Benchmark for CrSn2 (Fddd)

Volume. Experiment gives 19.60 Å³/atom (diffraction) and 19.68 Å³/atom (diffraction). Calculations give 18.52 Å³/atom with SG4, 18.74 Å³/atom with r2SCAN+rVV10, 18.96 Å³/atom with r2SCAN, 19.92 Å³/atom with SevenNet-0 (machine-learned potential), 18.67 Å³/atom with HSE06 and 18.57 Å³/atom with PBEsol.